Within HISS+SOC, Sr2ThCu2S5 (C2/m) is found to have a computed smallest direct gap of 2.340 eV and a hole mass (harmonic mean over directions) of 1.051 m_e.
ZrSi₂C₃ (Imm2) ((100) in-plane biaxial strain of -1.2%) was studied in HSE06, where its computed smallest direct gap equals 1.037 eV, its energy relative to the unstrained cell equals 5.385 meV/atom and its mean in-plane stress, positive in tension equals -5.944 GPa.
ordered AlAs₀.₄P₀.₆ (R3m) ((0001) in-plane biaxial strain of +0.75%) was studied in DD-r²SCANH, where its computed smallest direct gap equals 3.293 eV.
Within evGW@r²SCAN, In2Al2P3Sb (R3m) (+2% biaxial strain in the (11-20) plane) is found to have a computed smallest direct gap of 1.117 eV.
RbKBaSrBr₆ (R3) was studied in HSE06, where its computed smallest direct gap equals 5.702 eV.
Within HSEsol, the lithium lanthanum gallium oxide Li₂LaGaO₄ (I4̄2m) (in the unit cell of Li₂LaAlO₄) is found to have a computed smallest direct gap of 6.196 eV.
Within LDA, LiTiPdIn intermetallic (F4̄3m) is found to have a computed smallest direct gap of 1.032 eV.
Ga₄CN₂O (I4̄2m) (in the unit cell of Al₄CN₂O) was studied in B1WC, where its computed smallest direct gap equals 3.326 eV.
the lead tin zinc sulfide PbSn₂ZnS₄ (Cm) (under biaxial strain of +3% in the (100) plane, other dimensions fixed) was studied in HSE06, where its computed smallest direct gap equals 2.133 eV, its energy relative to the unstrained cell equals 9.020 meV/atom and its mean in-plane stress, positive in tension equals 1.726 GPa.
Within GW (G0W0 from r²SCAN), orthorhombic barium disilicide is found to have a computed smallest direct gap of 1.545 eV. Experiment gives BaSi2 (Pnma) a smallest direct gap of 1.39 eV (film, 500 nm, 295 K, direct absorption edge from photocurrent spectrum).
KLi₂SbS₄ (I4̄2m) (shear strain of +4.5% between the [110] and [001] directions) was studied in v2-sregTM, where its computed smallest direct gap equals 2.397 eV.
Cd4SSe2Te (P-4m2) was studied in B1WC, where its computed smallest direct gap equals 1.239 eV.